DFT results

ordered Cd0.2Zn0.8S in I-4m2, No. 119, biaxially strained by +1% in the (110) plane | PBE | volume: 21.4 Å³/atom
double perovskite ZnSr2TeO6 in I4/m, No. 87 | MACE-MPA-0 (machine-learned potential) (remark: without LO-TO splitting) | ω_max(Γ): 688 cm⁻¹
BiCuNCl in R3m, No. 160 | MACE-MPA-0 (machine-learned potential) (remark: doubtful: it includes the strain energy of another functional's geometry) | heat of formation: 0.18 eV per atom
zinc-blende scandium nitride | r²SCAN | volume: 14.6 Å³/atom [experiment: ScN (Fm-3m): volume 10.94 Å³/atom (diffraction)]